We ran PBEsol on the (110) facet of Ag-Y compound AgY in Pm-3m (10.1-Å-thick slab) and found that its DOS near EF (about ±0.2 eV) is 0.845 states/eV per atom. When strontium hafnium niobium oxide (Sr3HfNb2O9) in Cmmm is calculated with r2SCAN, the DOS near EF (about ±0.4 eV) is 0.192 states/eV per atom. We ran r2SCAN on aluminum niobium carbide (Al5NbC6) in C2/m (remark: doubtful: it includes the strain energy of another functional's geometry) and found that its formation enthalpy is 0.21 eV per atom. We ran PBEsol on the (110) facet of CdTe (cadmium telluride) (6.9-Å-thick slab) and found that its VBM depth below vacuum is 5.24 eV. In the lab, it shows an ionisation energy of 5.78 eV ((110) face). When the (11-20) facet of tungsten molybdenum nitride (WMoN2) in P3m1 (5.6-Å-thick slab) is calculated with LDA, the DOS near EF (about ±0.2 eV) is 0.562 states/eV per atom. When the (0001) facet of β-germanium(IV) nitride in P63/m (7.7-Å-thick slab) is calculated with PBEsol+D3, the VBM depth below vacuum is 5.86 eV. We ran PBE on an aluminum atom occupying a silicon lattice site (Al_Si) (site 2 of 3) in Ge3Si3N8 in Pm (1-in-6 replacement) (remark: doubtful: the moment doesn't fit the electron count, so bands are partly filled on this k-mesh) and found that its total spin magnetic moment of the cell is 0.716 μB and its highest spin magnetic moment among all atomic sites is 0.137 μB. When a sheet of Sn2S3Se in Pmc21 (2 layers) is calculated with r2SCAN+rVV10, the theoretical band gap is 1.14 eV. We ran PBE on the (001) facet of baddeleyite (zirconium oxide) (5.3-Å-thick slab) (remark: doubtful: the cells may differ in a second way, such as a distortion that only some of them made, so their differences needn't come from the stated change) and found that its mean nearest-neighbour distance is 1.994 Å, its slab thickness between the outermost nuclei is 4.507 Å and its minimum interatomic distance is 1.979 Å. When the Co-Cu-Al compound Co2Cu2Al in Imm2 is calculated with EAM (force field) (remark: doubtful: it relaxed to a cell whose proportions differ from the given one's by over 8%), the B0 is 93 GPa. When the (11-20) surface of HfN in P63mc (8.6 Å film) is calculated with PBE (remark: doubtful: it includes the strain energy of another functional's geometry), the surface energy per unit area is 1.09 J m-2. When Na2CO3 (soda ash) in C2/m is calculated with MACE-MPA-0 (machine-learned potential), the atomic volume is 12.2 Å3/atom. As measured, it has a volume of 11.39 Å³/atom (110 K, diffraction). When the (100) facet of titanium tungsten oxide (TiWO5) in Pmn21 (5.7-Å-thick slab) is calculated with r2SCAN, the surface energy per unit area is 0.73 J m-2. When a neutral N vacancy in InAlNSb in R3m (28-atom cell) is calculated with LDA, the maximum host-atom displacement Δr_max is 1.025 Å. When SnPbSi3Ge5 in P1 is calculated with PBEsol, the formation enthalpy is 0.10 eV per atom. When MoSeTe in P63mc is calculated with HSEsol, the theoretical band gap is 0.95 eV. We ran MACE-MPA-0 (machine-learned potential) on the (001) facet of pyrite-type copper diselenide (9.1-Å-thick slab) and found that its surface energy per unit area is 0.15 J m-2. We ran PET-OMAD-S (machine-learned potential) on ZrTiNbN3 in Imm2 and found that its arithmetic mean of the Voigt and Reuss shear moduli is 133.3 GPa and its E_Hill is 342.1 GPa. We ran HSE03 on the (010) facet of baddeleyite-type hafnium dioxide (7.8-Å-thick slab) and found that its theoretical lowest direct bandgap is 2.826 eV. In the lab, bulk HfO2 (monoclinic, P21/c) shows a smallest direct gap of 5.61 eV (powder, 300 K, diffuse reflectance). When a 2D sheet of PtS2 (platinum(IV) sulfide) in P-3m1 (1-layer slab) is calculated with HSE06, the VBM depth below vacuum is 7.04 eV. We ran AM05 on L10 NiPt in P4/mmm and found that its DOS near EF (about ±0.4 eV) is 1.438 states/eV per atom, its spin polarization ratio near the Fermi energy is -41.36 % and its highest spin magnetic moment among all atomic sites is 0.764 μB. When Ni0.5Pt0.5 (alloy, Fm-3m) is measured, the ordered moment is 0.28 μB (for Ni, magnetic diffuse neutron scattering). We ran r2SCAN on the (100) facet of Ag-Ni-Sn compound Ag2NiSn in P4/nmm (8.3-Å-thick slab) (remark: doubtful) and found that its DOS near EF (about ±0.2 eV) is 0.348 states/eV per atom. We ran vdW-DF-cx on the (101) facet of theta-Al2Cu in I4/mcm (3.8-Å-thick slab) and found that its theoretical band gap is 0.00 eV. In experiments on bulk Al2Cu (Al2Cu type, I4/mcm), the band gap is 0 eV (a metal, no gap). We ran PBE on a cobalt atom occupying a nickel lattice site (Co_Ni) in iron nickel boride (FeNiB2) in Amm2 (1-in-6 replacement) and found that its substitution energy E_sub is -0.27 eV.